When BAlSb$_2$ (R3m, no. 160) is calculated with PBE, the C44 is 36.11 GPa, the ν (Hill average) is 0.235, the hardness (Vickers, empirical estimate) is 6.005 GPa, the polycrystalline P-wave velocity is 4.882 km s⁻¹, the v$_t$ (polycrystal) is 2.872 km s⁻¹ and the Debye temperature from elastic wave velocities is 327.5 K.

When Sc2PtPdBi2 (R3m) is calculated with SevenNet-0 (machine-learned potential), the C44 is 17.09 GPa, the ν (Hill average) is 0.407, the polycrystalline P-wave velocity is 3.486 km s⁻¹, the v$_t$ (polycrystal) is 1.378 km s⁻¹ and the Debye temperature from elastic wave velocities is 163.1 K.

When Sr$_3$Nb$_2$SnO$_9$ (P4/mmm, no. 123) is calculated with MACE-MPA-0 (machine-learned potential), the C44 is 57.82 GPa, the ν (Hill average) is 0.282, the polycrystalline P-wave velocity is 6.539 km s⁻¹, the v$_t$ (polycrystal) is 3.603 km s⁻¹ and the Debye temperature from elastic wave velocities is 499.1 K.

Experiment gives Fe (Im-3m) a longitudinal speed of sound of 5920 m/s (acoustic wave velocities) and a Debye temperature of 464 K (single crystal, from elastic constants, from literature single-crystal elastic constants). Experiment gives Fe (phase not stated) a transverse speed of sound of 3240 m/s (Armco iron (commercially pure)). Experiment gives Fe (α, Im-3m) a Poisson's ratio of 0.28 (293 K). We ran PBEsol on Fe (Fm-3m) (remark: doubtful) and found that its C44 is 277.3 GPa, its ν (Hill average) is 0.246, its polycrystalline P-wave velocity is 7.867 km s⁻¹, its v$_t$ (polycrystal) is 4.568 km s⁻¹ and its Debye temperature from elastic wave velocities is 703.5 K.

In experiments on Ta (Im-3m), the Poisson's ratio is 0.35 (annealed). When omega-Ta (P6/mmm, no. 191) is calculated with PET-OMat-S (machine-learned potential), the C44 is 4.67 GPa and the ν (Hill average) is 0.404.

When LiAgTaNbO$_6$ (R3, no. 146) is calculated with SevenNet-0 (machine-learned potential), the C44 is 29.22 GPa, the ν (Hill average) is 0.332, the polycrystalline P-wave velocity is 4.781 km s⁻¹, the v$_t$ (polycrystal) is 2.397 km s⁻¹ and the Debye temperature from elastic wave velocities is 349.2 K.

When GaAlBi2 (R3m) is calculated with PBEsol, the C44 is 19.01 GPa, the ν (Hill average) is 0.284, the polycrystalline P-wave velocity is 3.259 km s⁻¹, the v$_t$ (polycrystal) is 1.789 km s⁻¹ and the Debye temperature from elastic wave velocities is 187.2 K.

When InSbSe$_2$Te (R3m, no. 160) is calculated with PBE+D3(BJ), the C44 is 9.50 GPa.

When PbCdSe$_2$ (R$\bar{3}$m, no. 166) is calculated with PET-MAD-S 1.6 (machine-learned potential), the C44 is 28.09 GPa, the ν (Hill average) is 0.319, the polycrystalline P-wave velocity is 3.423 km s⁻¹, the v$_t$ (polycrystal) is 1.766 km s⁻¹ and the Debye temperature from elastic wave velocities is 198.6 K.

We ran PBE on YCu$_2$Lu (Fm$\bar{3}$m, no. 225) and found that its C44 is 37.25 GPa, its ν (Hill average) is 0.289, its polycrystalline P-wave velocity is 3.943 km s⁻¹, its v$_t$ (polycrystal) is 2.149 km s⁻¹ and its Debye temperature from elastic wave velocities is 260.9 K.

When Zr$_3$Si$_3$N$_8$ (R3, no. 146) is calculated with PET-OMat-S (machine-learned potential), the C44 is 81.77 GPa, the ν (Hill average) is 0.282, the polycrystalline P-wave velocity is 7.289 km s⁻¹, the v$_t$ (polycrystal) is 4.018 km s⁻¹ and the Debye temperature from elastic wave velocities is 581.7 K.

When Heusler LiAg$_2$Sn is calculated with BLYP, the C44 is 32.23 GPa and the ν (Hill average) is 0.377.